DFT results

formula, symmetry, case, theory, volume [A^3/atom], expt.
Mn2B2Si, Cmmm, -1.6% biaxial strain in the (001) plane, HSE06, 8.0, -
rhombohedral Ga2O3, "R3m, No. 160", -0.5% biaxial strain in the (0001) plane, BEEF-vdW, 10.7, "unstrained Ga2O3 (C2/m): volume 10.44 Å³/atom (273 K, diffraction)"
2H-YCuO2, P63/mmc, at 2.5 GPa, PET-OMat-S (machine-learned potential), 15.2, -
hexagonal Ti4GePN2, "P-6m2, No. 187", -, WC, 12.2, -
CdGa4Bi4Te, R3m, +3% biaxial strain in the (11-20) plane, PBEsol, 33.4, -
Ga, P-1, -, MACE-MPA-0 (machine-learned potential), 19.1, "Ga (Cmcm): volume 18.63 Å³/atom (220 K, diffraction)"
hexagonal HgScAu2Si2, "P-6m2, No. 187", +4.5% biaxial strain in the (0001) plane, r2SCAN, 19.3, -
orthorhombic Ca2Pd2CoNiP4, "C222, No. 21", -, PET-OMat-S (machine-learned potential), 15.7, -
rhombohedral HfCu3Se3S, "R3m, No. 160", -, r2SCAN, 22.6, -
scheelite-type YVO4, I41/a, -, TM, 11.8, YVO4 (I41/amd): volume 13.28 Å³/atom (diffraction)
tetragonal KLiAgVTe4, "I-4, No. 82", -, HSE06, 33.2, -
orthorhombic Ti3Ta2NbCu3Ru3, "Cmm2, No. 35", -, PBEsol, 14.5, -
zinc blende SiC, -, -, PBEsol, 10.3, volume 10.35 Å³/atom (diffraction)
rhombohedral Ga7AlAs7Bi, "R3m, No. 160", -, PET-MAD-S 1.6+D3(BJ) (machine-learned potential), 23.5, -
monoclinic Ta4NiIr7, "C2/m, No. 12", -2% biaxial strain in the (001) plane, PBEsol, 14.5, -
rhombohedral Pb2Sn2SeTe3, "R3m, No. 160", -, MACE-MPA-0 (machine-learned potential), 32.9, -